Calculated properties

## ordered W0.5Mo0.5S1.5Se0.5 (P3m1)
rev-vdW-DF2 results
hole mass (harmonic mean over directions): 0.795 m_e

## matlockite-type BaFCl, +2.4% (001) biaxial strain
r2SCAN results
calculated band gap: 6.10 eV

## InLiO (P4/mmm), -0.8% (110) biaxial strain
PBE+D3(BJ) results
density of states within about 0.2 eV of the Fermi level: 0.137 states/eV per atom

## Cs2HgSe (Fm-3m)
PET-OMAD-S+D3(BJ) (machine-learned potential) results
bulk modulus: 21 GPa

## thallium nickelate (TlNiO3) (R3c)
r2SCAN results
density of states within about 0.4 eV of the Fermi level: 0.139 states/eV per atom
spin polarisation near the Fermi level: 91.87 %
largest spin moment on one atom: 0.992 μB

## ordered Hg0.5Cd0.5S0.5Te0.5 (P3m1)
PBEsol results
volume: 29.6 Å³ per atom

## ordered Sn0.5Ge0.25Si0.25 (P-4m2), +1% [110] uniaxial strain
PBEsol results
calculated band gap: 0.00 eV

## ordered InSb0.25P0.75 (P-43m)
PBE+D3(BJ) results
Vickers hardness (empirical estimate): 4.005 GPa
longitudinal speed of sound in a polycrystal: 4.291 km/s
transverse speed of sound in a polycrystal: 2.303 km/s
elastic Debye temperature: 252.2 K

## sulfur (S) (Pbam), pressurized to 4.5 GPa
PW91 results
remark: doubtful: it includes the strain energy of another functional's geometry
enthalpy relative to the P3221 structure: 189.1 meV/atom

## CdZn2Te3 (I-4m2), applied [001]–[110] shear of +3%
HSEsol results
calculated band gap: 1.82 eV

## BiVC2 (P63mc), -1.2% (0001) biaxial strain
SevenNet-0+D3(BJ) (machine-learned potential) results
remark: doubtful: it relaxed to a cell whose proportions differ from the given one's by over 8%
lowest optical phonon at the zone centre (negative if imaginary): -27.91 cm⁻¹

## AlMoCo2 (Cmmm)
PBEsol results
volume: 12.1 Å³ per atom

## Hf2SiO (R-3m)
PBE results
volume: 15.4 Å³ per atom

## Rb2CaH4 (I4/mmm), -1% (110) biaxial strain
PBEsol results
hole mass (harmonic mean over directions): 1.320 m_e
energy relative to the unstrained cell: 0.657 meV/atom
mean in-plane stress, positive in tension: -0.437 GPa

## BaSrTi2O6 (Pmm2), +0.8% uniaxial strain along [001]
SCAN results
remark: doubtful
hole mass (harmonic mean over directions): 1.216 m_e

## ordered Ga0.5In0.5Sb (Ima2)
PBEsol results
volume: 31.6 Å³ per atom

## TiOsP (P-62m), -2% (10-10) biaxial strain
PBEsol results
energy relative to the unstrained cell: 16.72 meV/atom
mean in-plane stress, positive in tension: -9.745 GPa

## LiAlFe4Se8 (F-43m)
SevenNet-l3i5 (machine-learned potential) results
bulk modulus: 71 GPa

## W2MoSi6 (C222), +1.5% (001) biaxial strain
HSEsol results
calculated band gap: 0.30 eV

## ordered MgGe0.5Si0.5O3 (Cc)
PBEsol results
electron effective mass: 0.43 electron masses

## ordered Zr0.5Hf0.5O2 (P-4m2)
PBE results
calculated band gap: 4.30 eV

## Cu3TeS3Cl (R3m), +1% biaxial strain in the (11-20) plane
HSEsol results
calculated band gap: 1.62 eV

## InAlO3 (Cm), -2% (001) biaxial strain
PBE0@PBE results
calculated smallest direct gap: 4.360 eV

## BaHf2O5 (C2/m), under uniaxial strain of +2.25% in the [010] direction, other dimensions fixed
HSE06@PBE results
calculated smallest direct gap: 5.487 eV

## scandium aluminate (ScAlO3) (R32), -2% [0001] uniaxial strain
rigid-ion Morse (force field) results
volume: 10.0 Å³ per atom
measured: unstrained ScAlO3 (Pnma): volume 9.30 Å³/atom (283 K, diffraction)

## δ-tantalum nitride (Fm-3m)
PBEsol results
remark: doubtful
density of states within about 0.2 eV of the Fermi level: 0.361 states/eV per atom

## CdAl2SnO6 (P-3m1)
rev-vdW-DF2 results
bulk modulus: 92 GPa

## beta-tin nitride (P63/m)
MACE-MPA-0 (machine-learned potential) results
volume: 17.1 Å³ per atom

## titanium orthosilicate (TiSiO4) (P-3m1), lattice parameters set to HfSiO4 values
PBE results
hole mass (harmonic mean over directions): 1.683 m_e

## Hg6SSe5 (P3m1)
Stillinger-Weber (force field) results
elastic constant C44: 17.68 GPa
Poisson's ratio (Hill average): 0.338
longitudinal speed of sound in a polycrystal: 3.134 km/s
transverse speed of sound in a polycrystal: 1.549 km/s
elastic Debye temperature: 171.3 K

## YScSi2O7 (C2)
r2SCAN results
lowest optical phonon at the zone centre (negative if imaginary): 124.8 cm⁻¹
mean electronic relative permittivity: 3.217
long-wavelength refractive index (mean over directions): 1.794

## NbWMo2 (Cmm2), +3% uniaxial strain along [100]
PBE results
longest distance from Nb to its first shell of neighbours: 3.288 Å
mean transverse strain: -0.770 %